Calculated properties

Calculations on Y6Mg23As in #225 with DFT-r2SCAN yield a CIELAB lightness L* of 85, a redness (a*) of 1, a CIE b* of -3 and a chroma (C*_ab) of 3. Calculations on MnCo3Pt12 in #123 with DFT-r2SCAN yield a DOS(E_F) (with SOC) of 0.83 per eV per atom and a cohesive energy E_c including the spin-orbit interaction of 5.14 eV per atom. With DFT-r2SCAN, we obtain for SrLaPt2Ga2 in #164 a width of the hyperbolic region of 0.00 eV and a mean imaginary part of the interband dielectric function from 800 to 2500 nm of 35. Measurements on NiGe (Pnma) find a volume of 13.40 Å³/atom (diffraction). With DFT-r2SCAN, we obtain for NiGe in P63/mmc a cell volume per atom of 13.8 Å3/atom. Calculations on HfZr2Zn2 in #127 with DFT-r2SCAN yield a magnitude of C_Q(Zr) of 25.1 MHz, a max. NQR freq. (Zr) of 7.16 MHz, a principal component of the electric field gradient at the zinc site of 5.06 ×10²¹ V/m², an EFG asymmetry (Zn) of 0.05, a magnitude of C_Q(Zn) of 14.9 MHz and a max. NQR freq. (Zn) of 4.48 MHz. With r2SCAN with spin–orbit coupling, we obtain for C10H8Cl2HgN2S2 in C2/c a SOC-induced valence-band spin splitting of 0.00 meV, a VB spin-splitting coefficient α of 0.00 eV Å, a conduction-electron spin splitting of 0.00 meV and a spin-splitting coefficient α_CB of 0.00 eV Å. Calculations on C16H14N4O5 in #2 with r2SCAN+rVV10 yield an E_hull of 323 meV per atom, a cohesive energy of 5.03 eV per atom and a D_calc of 1.52 g/cm³. With DFT-r2SCAN, we obtain for TiCuGaGe in #129 a per-atom electron population of the occupied Ti(3d) states of 3.0, a DOS-weighted average of E − E_F over occupied Ti 3d states of -1.79 eV, a per-atom electron population of the occupied Cu(3d) states of 9.7, a DOS-weighted average of E − E_F over occupied Cu 3d states of -3.57 eV, a per-atom electron population of the occupied Ga(4s) states of 1.1 and a DOS-weighted average of E − E_F over occupied Ga 4s states of -6.25 eV. With r2SCAN+rVV10, we obtain for C10H8N4O2 in #2 an electron effective mass for density of states calculations of 9.8 mₑ, a conduction-band effective DOS at 300 K of 7.7e+20 cm⁻³, an E_CB2 − E_CB1 of 0.00 eV, a m_h* of 9.3 mₑ, a m_dh* of 11 mₑ and an effective valence band density of states (300 K) of 8.8e+20 cm⁻³. With DFT-r2SCAN, we obtain for Sc3Rh4 in R-3 a ρλ along the worst axis of 21.9 ×10⁻¹⁶ Ω m². With r2SCAN+rVV10, we obtain for La3ScSb2 in Immm a density of states at the Fermi energy of 0.87 per eV per atom. With DFT-r2SCAN, we obtain for InAlN2 in Pna21 a principal component of the electric field gradient at the indium site of 2.87 ×10²¹ V/m², an EFG asymmetry (In) of 0.40, a magnitude of C_Q(In) of 53.6 MHz, a max. NQR freq. (In) of 8.82 MHz, a principal component of the electric field gradient at the aluminum site of 0.34 ×10²¹ V/m² and an EFG asymmetry (Al) of 0.51. Calculations on Sc4AuAl3 in P4/mmm with DFT-r2SCAN yield a CIELAB lightness L* of 79, a redness (a*) of 0.00, a CIE b* of 3 and a chroma (C*_ab) of 3. Calculations on ZrRuSb in #216 with DFT-r2SCAN yield a plasma energy ħω_p of 4.12 eV, a r.m.s. Fermi speed of 3.27 ×10⁵ m/s and a bulk resistivity × electron mean free path of 9.93 ×10⁻¹⁶ Ω m². With DFT-r2SCAN, we obtain for Nd2GeO5 in #14 an electron effective mass at 18° from the normal to the ab plane of 0.42 mₑ, a m_e* along b of 0.49 mₑ and an electron effective mass in a direction tilted 18 degrees from the a axis of 0.52 mₑ. Calculations on PdCuGe in #12 with DFT-r2SCAN (remark: metallic, and in good metals electrons carry most of the heat) yield a bulk/shear modulus ratio of 3.91, a speed of sound (longitudinal) of 4.36 km s⁻¹, a shear wave velocity of 1.91 km s⁻¹, a mean sound speed of 2.15 km s⁻¹, a Debye temperature of 263 K and a minimum lattice thermal conductivity κ_min of 0.77 W/(m K).